In the lab, unstrained La2Ti2O7 (P21) shows a volume of 12.65 Å³/atom (diffraction).
Task: estimate the MACE-MPA-0 (machine-learned potential) result for pyrochlore lanthanum dititanate (+1% biaxial strain in the (001) plane).
Answer: V/N 13 A^3/atom

Task: estimate the GGA-PBEsol result for Nb2O10Zr3 [R-3m] (at 2 GPa).
Answer: V/N 10 A^3/atom

Q: What does LDA give for Co4NiSi10 [R-3m] (+0.8% biaxial strain in the (10-10) plane)?
A: The V/N is 12 A^3/atom.

In experiments on SnO2 (P42/mnm), the volume is 11.92 Å³/atom (diffraction).
Q: What does PET-OMat-S+D3(BJ) (machine-learned potential) give for α-PbO2-type tin(IV) oxide?
A: The V/N is 12 A^3/atom.

Task: estimate the MACE-MPA-0 (machine-learned potential) result for Ru2TaTi [P4/mmm].
Answer: V/N 15 A^3/atom

Task: estimate the GGA-PBEsol result for ordered Al0.5In0.5N [P4/mmm].
Answer: V/N 11 A^3/atom

Task: estimate the GGA-PBE result for Al6InN8Sc [R-3m] (-1% biaxial strain in the (0001) plane).
Answer: V/N 9 A^3/atom

In experiments on ZnSe (P63mc), the volume is 22.39 Å³/atom (diffraction).
Task: estimate the SevenNet-l3i5 (machine-learned potential) result for wurtzite zinc monoselenide [P6_3mc].
Answer: V/N 24 A^3/atom

Task: estimate the GGA-PBEsol result for Se5Te [P1] (-1% uniaxial strain along [001]).
Answer: V/N 25 A^3/atom

Experiment gives unstrained Sb2SeTe2 (R-3m) a volume of 30.32 Å³/atom (302 K, diffraction).
Task: estimate the LDA result for tetradymite-type Sb2SeTe2 (+3.6% uniaxial strain along [0001]).
Answer: V/N 30 A^3/atom

Experimentally, unstrained ZrOS (P213) has a volume of 15.40 Å³/atom (diffraction).
Q: What does r²SCAN give for tetragonal zirconium oxide sulfide (-1.2% biaxial strain in the (110) plane)?
A: The V/N is 14 A^3/atom.

Task: estimate the PBE+D3(BJ) result for AuBrILi [P3m1].
Answer: V/N 28 A^3/atom